Q: What does rev-vdW-DF2 give for PbO (space group P4/nmm)?
A: The V/N is 20.7 Å³/atom.
Measurements on it find a volume of 19.67 Å³/atom (182 K, diffraction).

Q: What does vdW-DF3-opt2 give for Hg2PtI6 (space group P-1, no. 2)?
A: The V/N is 36.3 Å³/atom.

Q: What does DFT-r2SCAN give for LiFe6PdN2 (space group P42/mmc, no. 131)?
A: The V/N is 11.1 Å³/atom.

Q: What does r²SCAN+U give for MnFeCrO4 (space group Imma, no. 74)?
A: The V/N is 10.8 Å³/atom.

Q: What does DFT-r2SCAN give for Th2N2Se (space group P-3m1, no. 164)?
A: The V/N is 20.3 Å³/atom.

Q: What does DFT-PBEsol give for ordered RbMg0.5Zn0.5Br3 (space group P4/m, no. 83)?
A: The V/N is 28.7 Å³/atom.

Task: estimate the DFT-r2SCAN result for AcRu2As2 (space group I4/mmm, no. 139).
Answer: V/N 20.2 Å³/atom

Q: What does DFT-PBE give for full-Heusler Fe2TaGa?
A: The V/N is 12.9 Å³/atom.

Task: estimate the DFT-r2SCAN result for Ta7Ni16Be6 (space group Fm-3m, no. 225).
Answer: V/N 11.6 Å³/atom

Q: What does DFT-r2SCAN give for CuN2I (space group Pmn21, no. 31)?
A: The V/N is 25.8 Å³/atom.

Task: estimate the DFT-r2SCAN result for KPd3Pb2 (space group P6/mmm).
Answer: V/N 23.2 Å³/atom

Q: What does DFT-r2SCAN give for RaN2 (space group C2/c)?
A: The V/N is 20.2 Å³/atom.

Task: estimate the DFT-PBE result for BaOsPdAs2 (space group I4/mmm).
Answer: V/N 22.1 Å³/atom

Q: What does r²SCAN+rVV10 give for RbTlBr3 (space group P21/c, no. 14)?
A: The V/N is 37.6 Å³/atom.

Q: What does r²SCAN+rVV10 give for tetragonal WO3 (space group P4/ncc, no. 130)?
A: The V/N is 13.3 Å³/atom.
Experiment gives WO3 (P4/ncc) a volume of 13.74 Å³/atom (diffraction).

Q: What does DFT-r2SCAN give for ordered Mg0.4Zn0.6S (space group C2, no. 5)?
A: The V/N is 20.8 Å³/atom.

Task: estimate the r²SCAN+rVV10 result for KRe2ON3 (space group Pm) (no spin).
Answer: V/N 13.4 Å³/atom

Q: What does DFT-r2SCAN give for ThRu3Si2 (space group P6/mmm, no. 191)?
A: The V/N is 16.4 Å³/atom.

Task: estimate the r²SCAN+U result for KMo2F6 (space group I4/mmm, no. 139).
Answer: V/N 17.5 Å³/atom

Task: estimate the DFT-r2SCAN result for TiOF2 (space group I41, no. 80).
Answer: V/N 18.6 Å³/atom

Task: estimate the DFT-r2SCAN result for UIr2Si2 (space group P4/nmm, no. 129).
Answer: V/N 16.8 Å³/atom
In experiments on it, the volume is 16.25 Å³/atom (diffraction).

Task: estimate the DFT-r2SCAN result for MoPt (space group P4/mmm, no. 123).
Answer: V/N 15.2 Å³/atom

Task: estimate the DFT-PBE result for CaOs2B2 (space group I4/mmm, no. 139).
Answer: V/N 16.0 Å³/atom

Q: What does DFT-r2SCAN give for Na2FeO4 (space group Fd-3m)?
A: The V/N is 12.2 Å³/atom.